Simulation summary

Within HSE06+D3, VS2H (R3m, No. 160) (+3% uniaxial strain parallel to [1-100]) is found to have a computed minimum direct energy gap of 2.819 eV, a directionally averaged hole effective mass (harmonic mean) of 1.205 m₀, a ΔE vs. the undeformed cell of 7.158 meV per atom and a uniaxial normal stress (compression negative) of 5.735 GPa. Within GGA-PBEsol, C16H30Si2 (P-1, No. 2) (under 1.5 GPa) (remark: doubtful) is found to have a CBM effective mass of 4.10 m₀. KInBiH (P3m1) was studied in HSE06 hybrid DFT, where its formation energy from the elements equals -0.3 eV/atom. Within mBEEF, KLiAgF6 (P-31c, No. 163) (remark: doubtful: it includes the strain energy of another functional's geometry) is found to have a formation energy from the elements of -2.0 eV/atom. Within TM, Sc2OS2 (P4/nmm) is found to have a density of states within about 0.2 eV of the Fermi energy of 0.184 states/eV per atom. SrNa2SiTe4 (I222, No. 23) was studied in PET-MAD-S 1.6 (machine-learned potential) (remark: without LO-TO splitting), where its highest Γ-point phonon frequency equals 347 cm-1. SiH3BrClF (Pnma) was studied in DD-RSH-CAM, where its computed bandgap equals 6.1 eV. Within HSE06 hybrid DFT, Co2B (I4/mcm, No. 140) is found to have a V/N of 9 Å³ per atom. Experimentally, Co2B (I4/mcm) has a volume of 8.85 Å³/atom (diffraction).